First-principles data

[PBE] (010)-oriented TiVWN3 surface in Amm2, 5.7 Å thick layer: surface formation energy = 2.7 J/m^2
[HSE06] ZrO2 in P42/nmc, (100) surface, 3.6 Å film: electron affinity χ = 2.1 eV [experiment: ZrO2 (phase not stated): electron affinity = 2.07 eV]
[r2SCAN] R-phase bismuth ferrite, neutral antisite Bi on the Fe sublattice, supercell size: 30 atoms, reference: pure elements: formation energy E_f = 3.3 eV
[vdW-DF-cx] half-Heusler VCoSb: largest atomic spin magnetic moment = 1.163 μB
[GFN1-xTB (tight binding)] GeSi5C6 in P3m1: calculated largest gap near EF = 2.334 eV, calculated energy gap between occupied and unoccupied states = 2.334 eV
[PBEsol] (100)-oriented beta-gallium oxide surface, 17.9 Å thick layer: ionisation energy = 7.1 eV
[rSCAN] (110)-oriented zinc blende cadmium sulfide surface in F-43m, 12.6 Å thick layer: electron affinity χ = 4.5 eV [experiment: CdS (P63mc): electron affinity = 4.8 eV (single crystal, photoemission)]
[optB88-vdW] Pd2PtCo3O6 in C2/m, (100) surface, 19.0 Å film: near-Fermi-level density of states (DOS, window half-width ≈ 0.2 eV) = 0.324 states/eV per atom
[PBE] (110)-oriented rutile germanium dioxide surface in P4_2/mnm, 15.9 Å thick layer: average distance from each atom to its closest neighbor = 1.876 Å, slab thickness between the outermost nuclei = 15.24 Å, min. internuclear distance = 1.816 Å
[PBE] 2H-silicon carbide, N dopant on a C site, 1 out of 18 (remark: doubtful: it includes the strain energy of another functional's geometry): ΔE_sub = 0.5 eV
[LDA] monoclinic lithium sulfate (remark: doubtful: it includes the strain energy of another functional's geometry): ΔEf = -2.2 eV per atom [experiment: formation enthalpy = -1434.4 kJ/mol (II)]
[GW (G₀W₀@PBE)] Si3Sn2Ge in Cm: calculated bandgap = 0.6 eV